YMoO3 [Pnma] / r2SCANh / calculated direct band gap: 2.53 eV / calculated band gap including spin-orbit coupling: 2.53 eV / D_calc: 6.38 g cm⁻³
TlCaI3 [Cmcm] / HSE06 / calculated direct band gap: 4.30 eV
NbV3O10 [P-4m2] / HSE06 / calculated direct band gap: 2.61 eV / calculated band gap including spin-orbit coupling: 2.61 eV
Fe2TiO5 [Cmcm] / HSE06 / calculated direct band gap: 3.56 eV / D_calc: 4.39 g cm⁻³ / E_hull (compound itself excluded from the hull): 16 meV per atom [observed: density = 4.36 g/cm³ (pseudobrookite); Fe2TiO5 (alloy, Cmcm): smallest direct gap = 2.16 eV (diffuse reflectance)]